Calculated properties

Compound, Symmetry, Case, Method, Average volume per atom [Å³ per atom], lab value
β-Li3TaO4, C2/c, -1% uniaxial strain along [001], DFT (r2SCAN), 9.3, unstrained Li3TaO4 (C2/c): volume = 9.39 Å³/atom (diffraction)
cubic cobalt aluminide, "P213, No. 198", -, EAM (force field), 11.0, -